DFT results

- MgH4ZnO4, sheet: HSE06@PBE ionization energy 5.56 eV
- CdGeI6 (P312), sheet, 2 layers: r2SCAN+D3(BJ) ionization energy 6.28 eV
- niningerite (magnesium sulfide), (001) face, 15.5 Å thick: HSE06@PBE ionization energy 6.13 eV
- Janus SnSSe (P3m1, No. 156), sheet, 3-layer-thick film: r2SCAN+rVV10 (remark: doubtful) ionization energy 6.70 eV
- BiSbSeTe2 (C2/m, No. 12), sheet, 1 monolayer: LDA ionization energy 5.36 eV
- galena (lead sulfide), (110) face, 8.5 Å thick: HSE06 ionization energy 5.13 eV; vs measured: PbS (Fm-3m): ionisation energy 5 eV (photoemission threshold)
- (010) M'-type yttrium tantalate surface, 10.8 Å thick: PBEsol ionization energy 7.62 eV
- HCdOCl (P63mc), (11-20) surface, 3.7 Å film: r2SCAN ionization energy 7.84 eV
- gallium selenide, sheet: PBEsol ionization energy 5.53 eV
- (010) CuTe2Br surface (P21/c, No. 14), 9.6 Å thick: BLYP+D3(BJ) ionization energy 5.14 eV
- (11-20) CuPt-type In0.5Al0.5P surface, 4.0 Å thick: HSE06@PBE ionization energy 6.20 eV
- (001) hafnium oxysulfide surface (P213, No. 198), 11.3 Å thick: PBEsol ionization energy 5.09 eV
- (11-20) wurtzite beryllium selenide surface, 3.7 Å thick: LDA ionization energy 6.68 eV
- rhombohedral bismuth telluride, sheet, 1 monolayer: LDA ionization energy 5.60 eV; vs measured: Bi2Te3 (R-3m): ionisation energy 5.3 eV (photoemission threshold)
- (100) ordered Mg0.2Zn0.8S surface (I-4, No. 82), 8.6 Å thick: PBE ionization energy 5.99 eV
- (010) ordered Mg0.25Zn0.75O surface (Cm, No. 8), 4.9 Å thick: r2SCAN ionization energy 5.96 eV
- wurtzite InN (P63mc), (10-10) surface, 9.2 Å film: PBE ionization energy 5.13 eV
- (001) calcium fluoride surface (Pnma, No. 62), 7.0 Å thick: PBEsol ionization energy 8.11 eV; vs measured: CaF2 (Fm-3m): ionisation energy 11.96 eV (printed as work function, Fermi energy plus half the gap)
- antimony selenide (Pnma, No. 62), sheet, 2-layer-thick film: r2SCAN+D3(BJ) ionization energy 5.12 eV; vs measured: Sb2Se3 (orthorhombic, Pbnm setting, Pnma): ionisation energy 5.13 eV ((100) face, XPS valence band edge and secondary electron cut-off)
- (010) hafnium silicate surface (Cmmm, No. 65), 9.8 Å thick: revPBE ionization energy 6.65 eV
- 3R-MoS2 (R3m), sheet, 3 layers: LDA (remark: doubtful) ionization energy 5.39 eV; vs measured: MoS2 (2H monolayer, P63/mmc): ionisation energy 6.02 eV (monolayer, UPS)
- (11-20) HgZnSeTe surface (P3m1, No. 156), 8.5 Å thick: r2SCAN ionization energy 5.48 eV
- boron nitride, (110) film, around 9 angstroms thick, outermost boron swapped out for aluminum: MS2 ionization energy 2.94 eV
- 3R-tungsten disulfide, sheet, 2-layer-thick film: LDA (remark: doubtful) ionization energy 5.44 eV; vs measured: WS2 (R3m): ionisation energy 5.74 eV (film, 1 layer)
- WMoSe4 (Cm), sheet, 1 layer: rev-vdW-DF2 ionization energy 5.43 eV
- rock-salt AgCl (Fm-3m), (110) surface, 11.9 Å film: PBE ionization energy 5.74 eV; vs measured: AgCl (Fm-3m): ionisation energy 6 eV (photoemission threshold)
- (11-20) CdHgZn3S5 surface (R3m, No. 160), 7.8 Å thick: PBE ionization energy 6.04 eV
- phosphorus, Ge_P in a sheet, 1 in every 32 substituted: WC ionization energy 5.53 eV
- 2H-gallium(II) sulfide, sheet, 2-layer-thick film: PBE+D3(BJ) ionization energy 5.94 eV; vs measured: GaS (P63/mmc): ionisation energy 6.5 eV
- ZrBeSi (P63/mmc), (11-20) surface, 7.4 Å film: PBE (remark: doubtful: the k-points may have missed a band edge, or a crossing of bands) ionization energy 4.48 eV
- (001) B1 yttrium nitride surface, 7.3 Å thick: PBEsol ionization energy 3.22 eV
- lonsdaleite (carbon), (0001) face, H-passivated thin film, t = 12.5 Å: r2SCAN+D3(BJ) ionization energy 3.22 eV